Computed values

Crystal	Symmetry	Method	Average volume per atom [Å^3/atom]	measured
P2O3	P2_1/c	r2SCAN+rVV10	14	P2O3 (P21/m): volume = 16.60 Å³/atom (diffraction)
WO3	P2_1/c	r²SCAN	14	WO3 (P4/nmm): volume = 13.83 Å³/atom (diffraction)